compound  space group  case  experiment  theory  remark  ω_max(Γ) [cm^-1]
hexagonal WSi2  P6222  +2.4% biaxial strain in the (0001) plane  WSi2 (I4/mmm): highest zone-centre phonon 450 cm⁻¹ (film, Raman scattering)  SevenNet-l3i5 (machine-learned potential)  without LO-TO splitting  359
GdMn2AlAs  No. 107  -  -  SevenNet-0 (machine-learned potential)  without LO-TO splitting  345
PbGeC2  No. 115  -1% [110] uniaxial strain  -  PBE+D3  without LO-TO splitting  623
Sc6Lu2CN  No. 225  -  -  PET-OMat-S (machine-learned potential)  without LO-TO splitting  310